Ta7Co6C8 (P6/m) by GGA-PBE → largest local magnetic moment (spin contribution) 0.000 μB
LiOH (R3m), -4.5% uniaxial strain along [0001], other dimensions held by r²SCAN (remark: without LO-TO splitting) → maximum zone-center phonon frequency (no LO-TO splitting) 3723 cm-1 [experiment: unstrained LiOH (P4/nmm): highest zone-centre phonon 3678 cm⁻¹ (powder, infrared absorption)]